GGA-PBE gives VNiSi in F-43m, cubic (remark: without LO-TO splitting) an ω_max(Γ) of 321 cm-1.
PET-OMat-S (machine-learned potential) gives Al4NPAs2 in Cm, monoclinic (remark: without LO-TO splitting) an ω_max(Γ) of 619 cm-1.
PET-OMat-S+D3(BJ) (machine-learned potential) gives Ga2SeS in P-6m2 (-1.5% biaxial strain in the (0001) plane, other dimensions held) (remark: without LO-TO splitting) an ω_max(Γ) of 349 cm-1. In experiments on unstrained GaSe0.5S0.5 (alloy, layered hexagonal, P63/mmc), the highest zone-centre phonon is 340 cm⁻¹ (Raman spectroscopy).
GGA-PBE gives 4H-carborundum in P63mc, hexagonal ((0001) in-plane biaxial strain of +1.5%, no out-of-plane cell relaxation) (remark: without LO-TO splitting) an ω_max(Γ) of 876 cm-1. When unstrained SiC (3-layer polytype, F-43m) is measured, the highest zone-centre phonon is 795 cm⁻¹ (Raman).
PET-MAD-S 1.6+D3(BJ) (machine-learned potential) gives ordered Cd0.2Hg0.8S in R3m, rhombohedral (remark: without LO-TO splitting) an ω_max(Γ) of 288 cm-1.
PET-OMat-S (machine-learned potential) gives Y2SbBi in R-3m, rhombohedral (remark: without LO-TO splitting) an ω_max(Γ) of 165 cm-1.
MACE-MPA-0 (machine-learned potential) gives Re2CuAl in Pmmm (remark: without LO-TO splitting) an ω_max(Γ) of 303 cm-1.
PET-OMAD-S (machine-learned potential) predicts that WRe3B8 in Imm2, orthorhombic (remark: without LO-TO splitting) has an ω_max(Γ) of 769 cm-1.